K4AuBr2Cl (space group P2/m) / GGA-PBEsol / volume: 34 Å³/atom
Ta3W4Nb (space group Pmm2) / PET-OMAD-S (machine-learned potential) / volume: 17 Å³/atom
ScRhNiIn (space group F-43m) / GGA-PBEsol / volume: 16 Å³/atom
In3Ga2Tl2P7 (space group R3m) / r²SCAN / volume: 25 Å³/atom
YSi2TaO8 (space group I-4m2) / r²SCAN / volume: 11 Å³/atom
Al6PAs5 (space group C222) / GGA-PBEsol / volume: 22 Å³/atom
Zn2SiO4 (space group I-42m), at 6 GPa / TM / volume: 12 Å³/atom [experiment: Zn2SiO4 (R-3) at ambient pressure: volume 12.52 Å³/atom (diffraction)]
ZrGe (space group Cmcm) / OFR2 / volume: 18 Å³/atom